Zr6In5Sn [Immm] by DFT (r2SCAN) => calculated Eg 0.00 eV
MgHg3Se4 [I-42m] by hybrid DFT (HSE06) => calculated Eg 0.78 eV
Rb3PaV2Te6 [C2/m] by hybrid DFT (HSE06) => calculated Eg 1.90 eV
Li3In(BO3)2 [P21/c] by hybrid DFT (HSE06) => calculated Eg 5.46 eV
FrIBr2 [R-3m] by hybrid DFT (HSE06) => calculated Eg 2.80 eV
Ca3CrN3 [P6_3/m] by hybrid DFT (HSE06) => calculated Eg 0.00 eV
HfZr2IrAu2Al3 [Amm2] by DFT (r2SCAN) => calculated Eg 0.00 eV
CmAuAl4Ge2 [R-3m] by DFT (r2SCAN) => calculated Eg 0.00 eV
C22H40N6NiO2 [P-1] by hybrid DFT (HSE06) => calculated Eg 4.88 eV
La3Ta2O2N5 [I4/mmm] by hybrid DFT (HSE06) => calculated Eg 1.28 eV
Ge3Te2Se [Pmmn] by hybrid DFT (HSE06) => calculated Eg 0.53 eV
NaTl(SO4)2 [C2/m] by hybrid DFT (HSE06) => calculated Eg 3.72 eV
tricalcium tungstate (Ca3WO6) [C2/m] by DFT (r2SCAN) => calculated Eg 3.55 eV [measured: Ca3WO6 (P21/c): band gap = 3.6 eV (powder, diffuse reflectance)]
Sc2BiP [P6_3/mmc] by hybrid DFT (HSE06) => calculated Eg 0.00 eV
Rb3CeY2Te6 [C2/m] by hybrid DFT (HSE06) => calculated Eg 2.07 eV
C7H3Cl2NO [P-1] by hybrid DFT (HSE06) => calculated Eg 4.03 eV
Cs3Sn2GeBr9 [P-3m1] by hybrid DFT (HSE06) => calculated Eg 0.75 eV
Ra3Sc4O9 [R-3m] by hybrid DFT (HSE06) => calculated Eg 5.12 eV
C14H10O5 [C2/c] by hybrid DFT (HSE06) => calculated Eg 3.89 eV
C22H24Eu2O16 [P-1] by hybrid DFT (HSE06) => calculated Eg 2.50 eV
NiCuIn4 [P4/mmm] by DFT (r2SCAN) => calculated Eg 0.00 eV
Ag2BiAlSe4 [Pmn21] by hybrid DFT (HSE06) => calculated Eg 1.46 eV
TlWBr3Cl3 [Cm] by hybrid DFT (HSE06) => calculated Eg 0.97 eV
Cr6AlP [Pm-3] by hybrid DFT (HSE06) => calculated Eg 0.00 eV
SrPtN [P4/mmm] by DFT (r2SCAN) => calculated Eg 0.00 eV
Na2Li2OsO6 [P-31m] by hybrid DFT (HSE06) => calculated Eg 2.49 eV
AgW2O2F9 [P2/c] by hybrid DFT (HSE06) => calculated Eg 4.80 eV
Na3(CO3)2 [Pnnm] by DFT (r2SCAN) => calculated Eg 0.00 eV
Ca5Si2O8(CO3) [P21/c] by hybrid DFT (HSE06) => calculated Eg 6.39 eV
Ti2Rh3Ir3 [Pmmm] by DFT (r2SCAN) => calculated Eg 0.00 eV
Co2(TeO3)F2 [Pnma] by hybrid DFT (HSE06) => calculated Eg 4.40 eV
AgScSnS4 [Imma] by hybrid DFT (HSE06) => calculated Eg 0.91 eV